Computed values

formula	symmetry	lab value	functional	formation energy [eV per atom]
CaAg$_3$Fe$_4$O$_{12}$	Im-3, no. 204	-	r2SCAN+U	-1.27
TlMnHfS$_3$	Cmcm, no. 63	-	r2SCAN	-1.21
Zr5FeZn2	Pbam	-	r2SCAN	-0.11
Y6SbP2S3	C2/m	-	r2SCAN	-2.00
Y$_5$FeAg$_2$	Pbam, no. 55	-	r2SCAN	-0.07
Sr$_4$Pd$_3$Ga	Pmm2, no. 25	-	r2SCAN	-0.58
MnTiTe4	P2/m	-	r2SCAN+rVV10	-0.59
SrScMg$_4$	F-43m, no. 216	-	r2SCAN	0.00
C$_{10}$H$_{10}$F$_2$O$_6$	P-1, no. 2	-	r2SCAN+rVV10	-0.60
Na2PtIr2Se6	C2/m	-	r2SCAN	-0.66
Rb2CoCrS4	Fddd	-	r2SCAN+rVV10	-1.03
AgAu$_{14}$Ge	Amm2, no. 38	-	r2SCAN	0.03
CeGaTe2	P21/m	-	r2SCAN+rVV10	-1.17
KBiP₂S₇	No. 14	-	r2SCAN+rVV10	-0.60
LaPd$_7$As$_2$	I4/mmm, no. 139	-	r2SCAN	-0.55
Na$_3$Hg$_2$F$_8$	C2/m, no. 12	-	r2SCAN	-2.11
Ag2AuZn2	C2/m	-	r2SCAN	-0.10
K$_2$HI	Pnma, no. 62	-	r2SCAN+rVV10	-0.98
ordered Cs$_{0.5}$Rb$_{0.5}$Cl$_3$	P2/m, no. 10	-	r2SCAN+rVV10	-1.31
SrCu$_8$P$_4$	I4/m, no. 87	-	r2SCAN	-0.32
SrGeN2	I-42d	-	r2SCAN	-0.71
Na2LiAlH6	R-3	-	r2SCAN	-0.30
Li$_2$Ca	Fd-3m, no. 227	Li2Ca (P63/mmc): formation enthalpy -8.099 kJ/mol (solution calorimetry in liquid Al)	r2SCAN	-0.02
CaYPd5P2	P4/mmm	-	r2SCAN	-0.92